[LDA] Y3Pd4 (space group #148): density of states within about 0.4 eV of the Fermi level = 0.525 states/eV per atom
[Stillinger-Weber (force field)] Zn7S4Se3 (space group #160): elastic constant C44 = 29.41 GPa, Poisson's ratio (Hill average) = 0.334, longitudinal speed of sound in a polycrystal = 5.207 km/s, transverse speed of sound in a polycrystal = 2.600 km/s, elastic Debye temperature = 314.1 K
[GGA-PBE] B2 TiRu (space group Pm-3m), +1.2% uniaxial strain along [110]: density = 8.427 g/cm³, mean distance to the nearest neighbour = 2.656 Å, shortest distance from Ru to its first shell of neighbours = 2.656 Å, longest distance from Ru to its first shell of neighbours = 2.687 Å, mean transverse strain = -0.355 %
[SevenNet-l3i5 (machine-learned potential)] CuNi3In2 (space group #187), (0001) in-plane biaxial strain of +0.5%: energy relative to the unstrained cell = 0.536 meV/atom, mean in-plane stress, positive in tension = 1.072 GPa
[GFN1-xTB (tight binding)] SiGe (space group P3m1), +1% uniaxial strain along [1-100]: calculated smallest direct gap = 0.930 eV
[GGA-PBEsol] Au3Ag3Sb2 (space group #187): volume = 18.8 Å³ per atom
[r²SCAN] BaMn2P2 (space group I4/mmm): density of states within about 0.2 eV of the Fermi level = 0.522 states/eV per atom, spin polarisation near the Fermi level = -20.03 %, largest spin moment on one atom = 1.871 μB; vs experiment: BaMn2P2 (ThCr2Si2-type tetragonal, I4/mmm): ordered moment = 4.2 μB (powder, for Mn, neutron diffraction)
[LDA] Cs2Sn2Cl3Br3 (space group P-4m2): formation energy = -1.53 eV per atom
[GGA-PBEsol] YScN2 (space group #166): volume = 12.7 Å³ per atom
[PET-OMat-S (machine-learned potential)] Hf2Zr3CN4 (space group #107), [110] axis strained uniaxially by -1%: volume = 12.1 Å³ per atom
[HSEsol] Zr2TiCrN4 (space group #10): largest spin moment on one atom = 2.332 μB
[HSE] 1T-HfS2: calculated band gap = 1.65 eV; vs experiment: band gap = 2.0 eV (indirect)